Computed values

HSE06@PBE predicts that monoclinic ZrO2 (010) (d_slab = 7.9 Å) has a calculated smallest direct gap of 3.574 eV. In the lab, bulk ZrO2 (monoclinic, P21/c) shows a smallest direct gap of 5.3 eV (electron energy loss spectroscopy). PBE predicts that CsCl-type RuSi (110) (Pm-3m, no. 221) (d_slab = 4.2 Å) has a work function of 4.7 eV. PET-OMat-S (machine-learned potential) gives neutral Co_{i} in CoNiSi4 (Pmmn, no. 59) (supercell size: 24 atoms, reference: pure elements) a defect formation energy of -0.2 eV. PBEsol gives CdZn2S2Se (11-20) (P3m1, no. 156) (d_slab = 5.9 Å) an electron affinity of 3.9 eV. PBE gives the (001) surface of B20 CoSi (P213) (8.9 Å film) a mean distance to the nearest neighbour of 2.308 Å, a distance between the film's outermost nuclei of 7.349 Å and a shortest distance between two atoms of 2.287 Å. AM05 gives Zr_{Ti} in dolomite-type BaB2TiO6 (1 out of 4) a calculated widest gap near the Fermi level of 2.612 eV and a calculated gap between filled and empty levels of 2.612 eV. PBE+D3 predicts that NaLaO2 (110) (I4_1/amd, no. 141) (d_slab = 6.8 Å) has a calculated band gap of 1.9 eV. PBEsol gives D022-TiGa3 (100) (d_slab = 7.6 Å) a calculated band gap of 0.0 eV. Experimentally, bulk TiGa3 (tetragonal, I4/mmm) has a band gap of 0 eV (a metal, no gap). TPSS predicts that a 2D form of ordered In0.5Ga0.5Se (R3m, no. 160) (1-layer-thick film) (remark: doubtful: it includes the strain energy of another functional's geometry) has an energy of formation of -0.5 eV/atom. PBEsol predicts that SnSi5 (11-20) (P3m1, no. 156) (d_slab = 4.0 Å, hydrogen termination) has a distance between the film's outermost nuclei other than H of 2.157 Å and a shortest distance between two atoms other than H of 2.338 Å. PBEsol predicts that Ga2AlN3 (11-20) (P3m1, no. 156) (d_slab = 7.9 Å) has a mean distance to the nearest neighbour of 1.871 Å, a distance between the film's outermost nuclei of 6.452 Å and a shortest distance between two atoms of 1.795 Å. PBE predicts that Co2C (001) (Pnnm, no. 58) (d_slab = 7.1 Å) has a work function of 5.1 eV.